DFT results

| compound | space group | case | theory | remark | result | experiment |
|---|---|---|---|---|---|---|
| CoPdAg2In intermetallic | P3m1, No. 156 | - | r2SCAN | without LO-TO splitting | highest zone-center phonon 215 cm⁻¹ | - |
| α-cristobalite germania | P41212, No. 92 | (100) biaxial strain, ε∥ = -1.5%, ε⊥ = 0 | HSE06 | - | computed band gap 5.46 eV | unstrained GeO2 (rutile, P42/mnm): band gap = 4.68 eV (10 K, optical absorption) |
| TaW2Mo intermetallic | Immm, No. 71 | - | r²SCAN+D3(BJ)-ATM+SOC | - | volume 16.2 Å³ per atom | - |
| copper zinc aluminum selenide CuZn2AlSe4 | I-42m, No. 121 | - | PET-OMat-S (machine-learned potential) | - | shear modulus (Hill average) 28.70 GPa; Young's modulus (Hill average) 74.21 GPa; elastic constant C11 83.82 GPa; elastic constant C12 47.32 GPa; elastic constant C13 47.80 GPa; elastic constant C33 83.74 GPa | - |
| Ag2ZnGa intermetallic | Cmmm, No. 65 | - | r2SCAN | - | density of states within about 0.2 eV of the Fermi level 0.257 states/eV per atom; mean Fermi velocity 10.84 10⁵ m/s | - |
| Nb5Ir | Cmmm | - | PBEsol | - | lowest optical phonon at the zone centre (negative if imaginary) 130.6 cm⁻¹ | - |
| Mn2FePb intermetallic | P4/mmm, No. 123 | - | r2SCAN | - | density of states within about 0.4 eV of the Fermi level 0.678 states/eV per atom; spin polarisation near the Fermi level -44.85 %; largest spin moment on one atom 3.969 μB | - |
| tantalum tungsten vanadium phosphide TaW2VP4 | C2, No. 5 | - | HSE06 | - | density of states within about 0.2 eV of the Fermi level 0.378 states/eV per atom | - |